## Ba2CuO3 [Immm]
DFT-PBEsol results
remark: without LO-TO splitting
ω_max(Γ): 471 cm⁻¹

## Sc2N [P6_3mc], (11-20) plane strained biaxially by +2.4%
DFT-HSE06 results
remark: without LO-TO splitting
ω_max(Γ): 457 cm⁻¹

## CuRhAs [F-43m]
vdW-DF3-opt1 results
remark: without LO-TO splitting
ω_max(Γ): 237 cm⁻¹

## ZnSiAs2 (zinc silicon arsenide) [R3m], 1.5 GPa
DFT-HSE06 results
remark: without LO-TO splitting
ω_max(Γ): 463 cm⁻¹

## Ru2SrO6 [P-31m], (0001) plane strained biaxially by -1.5%
PET-MAD-S 1.6+D3(BJ) (machine-learned potential) results
remark: without LO-TO splitting
ω_max(Γ): 658 cm⁻¹
experiment: unstrained Ru2SrO6 (layered hexagonal, Ru honeycomb, P-31m): highest zone-centre phonon 632.5 cm⁻¹ (powder, 300 K, polarized Raman)

## SbRh3 [Pm-3m], (001) plane strained biaxially by -1.2%
PET-OMat-S (machine-learned potential) results
remark: without LO-TO splitting
ω_max(Γ): 226 cm⁻¹

## BaSr3Mg2As4 [Cm]
DFT-r2SCAN results
remark: without LO-TO splitting
ω_max(Γ): 275 cm⁻¹

## HgCd4STe4 [R3m]
PET-MAD-S 1.6+D3(BJ) (machine-learned potential) results
remark: without LO-TO splitting
ω_max(Γ): 266 cm⁻¹